{"compound": "ordered InAs0.4Sb0.6", "space_group": "R3m", "method": "r2SCAN", "lowest zone-center optical phonon frequency (negative if imaginary) [cm⁻¹]": 26.89}
{"compound": "Ga2Ce6ON", "space_group": "Fm-3m", "method": "HSE06", "remark": "doubtful", "E_f [eV/atom]": -1.64}
{"compound": "Pt3YGe", "space_group": "P4mm", "method": "PBEsol", "E_f [eV/atom]": -0.91}
{"compound": "TaNa3S4", "space_group": "I-42m", "method": "r2SCAN+D3(BJ)-ATM", "mean atomic volume [Å3/atom]": 27.5}
{"compound": "wurtzite GaP", "experimental value": "GaP (F-43m): volume = 20.24 Å³/atom (diffraction)", "method": "LDA", "mean atomic volume [Å3/atom]": 19.7}
{"compound": "Ta3Nb5Pt2", "space_group": "Amm2", "method": "PBEsol", "longitudinal wave velocity of the polycrystalline aggregate [km s⁻¹]": 4.552, "S-wave velocity of the polycrystalline material [km s⁻¹]": 2.000, "elastic-constant Debye temperature TD [K]": 261.4}
{"compound": "In2Ga4AlN7", "space_group": "Imm2", "method": "HSE06", "calculated band gap Eg [eV]": 1.94}
{"compound": "InAg2Au2", "space_group": "C2/m", "method": "r2SCAN+SOC", "E_f [eV/atom]": -0.13}
{"compound": "ZnIrTaMg", "space_group": "F-43m", "method": "PBEsol", "mean atomic volume [Å3/atom]": 15.4}
{"compound": "ordered CdS0.2Te0.8", "space_group": "R3m", "system": "-1.6% uniaxial deformation along [1-100]", "method": "CHGNet 0.3.0 (machine-learned potential)", "mean atomic volume [Å3/atom]": 34.0}
{"compound": "SiAsS", "space_group": "P-1", "system": "-1.2% uniaxial deformation along [100]", "method": "rev-vdW-DF2", "strain energy [meV per atom]": 0.264, "tension-positive uniaxial stress [GPa]": -0.329}
{"compound": "VB3", "space_group": "R-3m", "method": "PET-OMat-S (machine-learned potential)", "polycrystalline shear modulus in the Voigt-Reuss-Hill approximation [GPa]": 200.1, "Young's modulus (Voigt–Reuss–Hill average) [GPa]": 468.3, "elastic tensor component C11 [GPa]": 586.4, "elastic tensor component C12 [GPa]": 89.48, "elastic tensor component C13 [GPa]": 137.1, "elastic tensor component C33 [GPa]": 304.5}
{"compound": "GaAl2N3", "space_group": "I4/mmm", "method": "r2SCAN", "unit cell dimension a [angstrom]": 2.900, "lattice constant c [angstrom]": 12.32, "density ρ [g cm⁻³]": 5.309, "⟨dNN⟩ [angstrom]": 2.021, "shortest Al nearest-neighbour distance [angstrom]": 2.006, "maximum first-shell Al–neighbour separation r_max [angstrom]": 2.066}
{"compound": "GaNi8", "space_group": "I4/mmm", "method": "SevenNet-l3i5 (machine-learned potential)", "polycrystalline shear modulus in the Voigt-Reuss-Hill approximation [GPa]": 68.46, "Young's modulus (Voigt–Reuss–Hill average) [GPa]": 183.2, "elastic tensor component C11 [GPa]": 313.2, "elastic tensor component C12 [GPa]": 98.24, "elastic tensor component C13 [GPa]": 160.0, "elastic tensor component C33 [GPa]": 233.9}
{"compound": "SrLiP", "space_group": "P-6m2", "method": "PBEsol+D3", "mean atomic volume [Å3/atom]": 21.5}
{"compound": "Zn2Hg2Se3Te", "space_group": "P3m1", "method": "HSE06", "average electron effective mass [m0]": 0.06}
{"compound": "LuAt3", "space_group": "Cmcm", "system": "on the lattice of LaAt3", "method": "PET-MAD-S 1.6+D3(BJ) (machine-learned potential)", "remark": "without LO-TO splitting", "top zone-centre optical mode [cm⁻¹]": 102}
{"compound": "Al2AsSb", "space_group": "R3m", "method": "B3PW91", "calculated min. direct gap [eV]": 1.734}
{"compound": "MgCO3", "space_group": "P321", "system": "-1% uniaxial deformation along [0001]", "method": "HSE06", "calculated min. direct gap [eV]": 7.162}
{"compound": "BiBaLi2P", "space_group": "I4mm", "method": "PBEsol", "elastic tensor component C33 [GPa]": 55.89, "elastic tensor component C44 [GPa]": 32.23, "Poisson's ratio (Hill)": 0.190, "longitudinal wave velocity of the polycrystalline aggregate [km s⁻¹]": 3.693, "S-wave velocity of the polycrystalline material [km s⁻¹]": 2.285, "elastic-constant Debye temperature TD [K]": 261.3}
{"compound": "RhLaAs", "space_group": "I41md", "system": "biaxially strained by -0.75% in the (001) plane", "method": "HSE06", "density of states within about 0.2 eV of the Fermi energy [states/eV per atom]": 0.394, "strain energy [meV per atom]": 0.866, "mean in-plane stress σ∥ (positive = tensile) [GPa]": -0.867}
{"compound": "Ga2CuZr", "space_group": "P4/nmm", "method": "HSE06", "bulk modulus [GPa]": 107}
{"compound": "ScCuPb", "space_group": "F-43m", "method": "r2SCAN", "density ρ [g cm⁻³]": 8.392, "⟨dNN⟩ [angstrom]": 2.727, "unit cell dimension a [angstrom]": 6.298, "avg. NN distance at the Cu site (8 neighbors) [angstrom]": 2.727}
{"compound": "CsCl-type AlNi", "system": "-1% uniaxial deformation along [110]", "experimental value": "unstrained AlNi (Pm-3m): volume = 11.96 Å³/atom (diffraction)", "method": "LDA", "mean atomic volume [Å3/atom]": 11.4}
{"compound": "SnSi2", "space_group": "Imma", "method": "optB88-vdW", "density of states within about 0.2 eV of the Fermi energy [states/eV per atom]": 0.103}
{"compound": "W8AlGa3", "space_group": "Immm", "method": "PBEsol", "E_f [eV/atom]": 0.10}
{"compound": "B2 AuMg", "space_group": "Pm-3m", "system": "+2.25% biaxial strain in the (001) plane", "method": "SOGGA", "remark": "without LO-TO splitting", "top zone-centre optical mode [cm⁻¹]": 210}
{"compound": "ScTiMo4", "space_group": "F-43m", "system": "on the lattice of ScHfMo4", "method": "HSE06", "density of states within about 0.2 eV of the Fermi energy [states/eV per atom]": 0.656}
{"compound": "Cd4PtCu", "space_group": "P4/mmm", "method": "PBEsol", "density of states within about 0.4 eV of the Fermi energy [states/eV per atom]": 0.389, "largest normal-mode wavenumber at the simulation cell's Brillouin-zone center [cm⁻¹]": 171.1}
{"compound": "Ag3Au", "space_group": "P63/mmc", "method": "PBEsol", "density of states within about 0.4 eV of the Fermi energy [states/eV per atom]": 0.287, "largest normal-mode wavenumber at the simulation cell's Brillouin-zone center [cm⁻¹]": 171.3, "mixing enthalpy (reference states: Au and Ag, both in space group P63/mmc) [meV per atom]": -42.83}
{"compound": "Al6IrRuFe4", "space_group": "I4/mmm", "method": "HSE06", "remark": "doubtful", "mean atomic volume [Å3/atom]": 13.2}
{"compound": "Cu2LiKBr4", "space_group": "I222", "method": "PBEsol", "static dielectric constant κ": 8.3}